orthorhombic Nb₂Ta₂CN₃ (Cmm2, #35); PET-OMAD-S (machine-learned potential); volume per atom: 10.8 Å³ per atom
hexagonal ordered SrCl₁.₅I₀.₅ (P6̄m2, #187); PET-OMAD-S (machine-learned potential); volume per atom: 42.0 Å³ per atom
rhombohedral InGaO₃ (indium gallium oxide) (R3c, #161); GGA-PBEsol; volume per atom: 11.1 Å³ per atom [lab value: InGaO3 (P63/mmc): volume = 11.42 Å³/atom (diffraction)]
cubic intermetallic AlPb₃ (Pm3̄m, #221); GGA-PBEsol; volume per atom: 27.6 Å³ per atom
Ca2In (Pnma); GGA-PBEsol; volume per atom: 30.9 Å³ per atom [lab value: volume = 32.53 Å³/atom (diffraction)]
cubic intermetallic NiTi₂ (Fm3̄m, #225); EAM (force field); volume per atom: 17.8 Å³ per atom [lab value: NiTi2 (Fd-3m): volume = 14.94 Å³/atom (diffraction)]
Hf3TiO8 (P-43m); LDA; volume per atom: 10.3 Å³ per atom
dhcp Co; EAM (force field); volume per atom: 11.2 Å³ per atom [lab value: Co (Fm-3m): volume = 11.13 Å³/atom (diffraction)]
Cr3Te2Se (P-6m2); SevenNet-l3i5 (machine-learned potential); volume per atom: 22.1 Å³ per atom
rhombohedral graphite (C) (R-3m); LDA (remark: doubtful: the k-mesh, or the interpolation on it, may be too coarse); volume per atom: 8.4 Å³ per atom [lab value: volume = 8.74 Å³/atom (diffraction)]
CuAu-ordered GaAlAs2 (P-4m2); r²SCAN; volume per atom: 22.8 Å³ per atom
tetragonal ScCdInC₂ (scandium cadmium indium carbide) (P4̄m2, #115); GGA-PBE; volume per atom: 17.3 Å³ per atom
AgCrS2 (R3m); PET-OMat-S (machine-learned potential); volume per atom: 18.5 Å³ per atom [lab value: volume = 17.93 Å³/atom (4 K, diffraction)]
K5SrCaP3 (I-4m2); GGA-PBE; volume per atom: 33.2 Å³ per atom
B1 YAs; GGA-PBE; volume per atom: 24.7 Å³ per atom [lab value: volume = 24.21 Å³/atom (diffraction)]
rhombohedral BiSbSe₂Te (R3̄m, #166); PBE+D3(BJ); volume per atom: 28.9 Å³ per atom
monoclinic ordered Al₀.₇₅Ga₀.₂₅P₀.₁₂₅As₀.₈₇₅ (Cm, #8); MACE-MPA-0 (machine-learned potential); volume per atom: 23.1 Å³ per atom
tetragonal ordered Ta₀.₅Nb₀.₅AsO₅ (P4mm, #99); LDA; volume per atom: 12.5 Å³ per atom
TiOCl (Pmmn); rev-vdW-DF2; volume per atom: 16.1 Å³ per atom [lab value: volume = 17.06 Å³/atom (diffraction)]
InGaNAs (R3m); GGA-PBE; volume per atom: 19.7 Å³ per atom
cubic Tl₃TaSe₄ (thallium tantalum selenide) (I4̄3m, #217); GGA-PBEsol; volume per atom: 29.7 Å³ per atom
monoclinic PtCoGeSi (P2₁, #4); PET-OMat-S (machine-learned potential); volume per atom: 13.8 Å³ per atom
CuSbPCl (P3m1); LDA; volume per atom: 20.1 Å³ per atom
monoclinic PtSnS₂TeSe (Pm, #6); PBE+D3(BJ); volume per atom: 22.2 Å³ per atom